{"compound": "CsNi2Sb2", "space_group": "C2/m", "method": "r²SCAN", "resistivity ρ at 300 K [μΩ·cm]": 61.0}
{"compound": "tetragonal Ca-Sc-Al compound CaSc5Al4", "space_group": "No. 123", "method": "r²SCAN", "cell volume per atom [Å³/atom]": 21.7}
{"compound": "orthorhombic Na2BeCl4 (sodium tetrachloroberyllate)", "space_group": "No. 31", "method": "r²SCAN", "theoretical energy band gap [eV]": 5.93}
{"compound": "triclinic ordered GaSn0.5Si0.5S3", "space_group": "No. 1", "method": "r²SCAN+rVV10", "lowest optical phonon frequency at Γ [cm-1]": 65, "max. Gamma-point phonon frequency (incl. LO/TO splitting) [cm-1]": 575, "average polar-mode frequency ⟨ω⟩ [cm-1]": 102}
{"compound": "TbScO3", "space_group": "Pnma", "method": "r²SCAN", "ε∞": 4.39, "frequency of the lowest-lying optical mode [cm-1]": 82, "max. Gamma-point phonon frequency (incl. LO/TO splitting) [cm-1]": 694, "highest principal index of refraction": 2.12, "max. principal BEC of Sc [e]": 4.16, "measured": "electronic permittivity = 4.2 (single crystal, oscillator fit of polarized infrared reflectivity)"}
{"compound": "monoclinic thallium hafnium sulfide Tl2HfS3", "space_group": "No. 11", "method": "r²SCAN+rVV10", "maximum eigenvalue of the hole effective-mass tensor [m₀]": 1.30, "VB1–VB2 splitting at the VBM [eV]": 0.57, "minimum CB to CB+1 separation ΔE_min around the CBM [eV]": 0.00, "minimum VB1–VB2 splitting over states near the VBM [eV]": 0.45}
{"compound": "orthorhombic BaSb2S4", "space_group": "No. 44", "method": "r²SCAN+rVV10", "heat of formation [eV per atom]": -0.94}
{"compound": "Ba2HgAs2", "space_group": "Ibam", "method": "HSE06", "theoretical energy band gap [eV]": 0.82}
{"compound": "cubic lithium zirconium ruthenium germanide LiZrRuGe", "space_group": "No. 216", "method": "r²SCAN", "magnetic moment per atom [μB/atom]": 0.00}
{"compound": "cubic magnesium rhodium silicide MgRh2Si", "space_group": "No. 225", "method": "r²SCAN", "electrical resistivity due to phonon scattering at room temperature in the direction of highest conductivity, calculated with r²SCAN [μΩ·cm]": 6.51, "ρ_max/ρ_min over crystal directions in r2SCAN": 1, "ρph(77 K) from Ziman's formula with r2SCAN [μΩ·cm]": 0.81, "phonon-limited (1/ρ)(dρ/dT) at room temperature from r2SCAN [% per K]": 0.38, "Drude relaxation time at room temperature (r2SCAN) [fs]": 34.6, "plasma energy ħω_p (r2SCAN) [eV]": 4.66}
{"compound": "monoclinic double perovskite TaLuSr2O6", "method": "HSE06", "theoretical energy band gap [eV]": 5.49}
{"compound": "tetragonal thallium silver selenide TlAgSe", "space_group": "No. 129", "method": "r²SCAN", "ε∞": 12.73}
{"compound": "monoclinic scandium tantalum molybdenum carbide Sc2TaMoC4", "space_group": "No. 10", "method": "r²SCAN", "density [g/cm^3]": 7.56, "cohesion energy [eV per atom]": 7.14, "DOS(EF) [per eV per atom]": 0.307}
{"compound": "rhombohedral Na3SbSeS3", "space_group": "No. 160", "method": "r²SCAN", "theoretical direct band gap [eV]": 2.15}
{"compound": "cubic ZnBa2TeO6", "space_group": "No. 225", "method": "a learned potential, harmonic, on a structure that the potential relaxed and DFT didn't", "lowest zone-center optical phonon frequency (MLIP, imaginary shown as negative) [cm-1]": 130, "ω_max(Γ) (MLIP, no LO-TO splitting) [cm-1]": 746, "lowest cell-doubling zone-boundary phonon frequency (MLIP, imaginary modes shown as negative) [cm-1]": 85, "wavenumber of the largest imaginary mode from a machine-learned force field (written as negative, 0 if absent) [cm-1]": 0, "highest phonon frequency from a machine-learned interatomic potential [cm-1]": 752, "average vibrational frequency calculated with a machine-learned force field [cm-1]": 313}
{"compound": "2H-TaS2", "space_group": "P63/mmc", "method": "r²SCAN, from the optical spectrum", "conduction-electron plasma energy [eV]": 3.08, "measured": "plasma energy = 2.98 eV (roughly, in the basal plane, from the integrated optical conductivity, on a single crystal)"}
{"compound": "NbGeSb", "space_group": "P4/nmm", "method": "r²SCAN", "cell volume per atom [Å³/atom]": 19.2}
{"compound": "triclinic HgHCO3", "space_group": "No. 2", "method": "HSE06+D3", "theoretical energy band gap [eV]": 4.68}
{"compound": "orthorhombic potassium copper phosphide KCuP3", "space_group": "No. 69", "method": "r²SCAN+rVV10", "magnetic moment per atom [μB/atom]": 0.00}
{"compound": "rhombohedral TlBiTe2 (thallium bismuth telluride)", "space_group": "No. 166", "method": "r²SCAN+rVV10", "total (electronic + ionic) dielectric constant": 97.5}
{"compound": "orthorhombic HfScTe4I", "space_group": "No. 25", "method": "r²SCAN+rVV10", "density [g/cm^3]": 6.04, "ΔE vs. competing phases [meV/atom]": 72, "cohesion energy [eV per atom]": 4.16, "DOS(EF) [per eV per atom]": 0.17}
{"compound": "orthorhombic sodium tantalum arsenide Na7TaAs4", "space_group": "No. 31", "method": "r²SCAN+rVV10", "cell volume per atom [Å³/atom]": 23.4}
{"compound": "tetragonal SbBr2", "space_group": "No. 140", "method": "r²SCAN+rVV10", "theoretical energy band gap [eV]": 0.00}
{"compound": "rhombohedral ZnZrO3 (zinc zirconate)", "space_group": "No. 161", "method": "r²SCAN, for one domain at 0 K", "unsigned longitudinal piezoelectric modulus d in the c direction [pC/N]": 4.1}